Within vdW-DF-cx, ordered Cd0.5Zn0.5P2 (space group F222) is found to have an energy of formation of -0.09 eV per atom. Within PBE, ordered Cd0.25Zn0.75S (space group Cm) (at 12 gigapascals) (remark: without LO-TO splitting) is found to have a top optical phonon of 383 cm⁻¹. Within PBE, CoPd (space group P-3m1) is found to have a density of states within about 0.2 eV of the Fermi level of 0.865 states/eV per atom, a mean Fermi velocity of 3.709 10⁵ m/s, a spin polarisation near the Fermi level of -59.35 %, a largest spin moment on one atom of 1.857 μB, a Drude plasma energy (mean over directions) of 6.016 eV and a Drude plasma energy (in the basal plane) of 6.439 eV. When CoPd (alloy, Fm-3m) is measured, the ordered moment is 2 μB (for Co, neutron diffuse scattering). Within PBEsol, zirconium disulphide (space group Pca21) (uniaxially strained by +1.5% along [100]) is found to have a volume of 19.5 Å³ per atom. Mg3Zn5Te8 (space group Pmm2) (Pmm2 order with 54% unlike pairs) was studied in PBEsol, where its energy of formation equals -0.54 eV per atom. Within PBE+U, C2MnNa2O6 (space group P21/c) is found to have an energy of formation of -2.04 eV per atom. Within SevenNet-l3i5 (machine-learned potential), ordered Mg0.5Hg0.5Te (space group R3m) is found to have a volume of 36.0 Å³ per atom. Within r²SCAN+rVV10, MnWB2 (space group Amm2) is found to have a density of states within about 0.2 eV of the Fermi level of 0.323 states/eV per atom, a mean Fermi velocity of 4.473 10⁵ m/s, a spin polarisation near the Fermi level of -4.68 % and a largest spin moment on one atom of 2.547 μB. Within r2SCAN, Al3As2Ga3Sb4 (space group Cm) (ε_biax = -2.4% in the (100) plane) is found to have a lattice constant a of 22.25 Å, a lattice constant b of 4.126 Å, a lattice constant c of 6.800 Å, a density of 4.932 g/cm³, a mean distance to the nearest neighbour of 2.503 Å and a shortest distance from Sb to its first shell of neighbours of 2.602 Å. Within PBEsol, ordered HgS0.25Te0.75 (space group Pmm2) is found to have a lattice constant a of 4.504 Å, a lattice constant b of 9.031 Å, a lattice constant c of 6.321 Å, a density of 7.861 g/cm³ and a mean distance to the nearest neighbour of 2.690 Å. platinum diarsenide (space group Pa-3) was studied in PBE (remark: doubtful: the gap is so narrow that the bands may be crossed or inverted), where its calculated band gap equals 0.06 eV. In the lab, PtAs2 (Pa-3) shows a band gap of 0.55 eV. Within PBEsol, Zr6NbN7 (space group R-3m) (-0.5% biaxial strain in the (0001) plane) is found to have a lattice constant a of 3.186 Å, a lattice constant c of 55.03 Å, a density of 7.600 g/cm³, a mean distance to the nearest neighbour of 2.253 Å, a shortest distance from Nb to its first shell of neighbours of 2.219 Å and a longest distance from Nb to its first shell of neighbours of 2.219 Å.